DFT results

r²SCAN run on V₂MoO₈ (Cm, No. 8) finished: volume = 13 Å³ per atom [measured: V2MoO8 (Cmm2): volume 13.18 Å³/atom (diffraction)]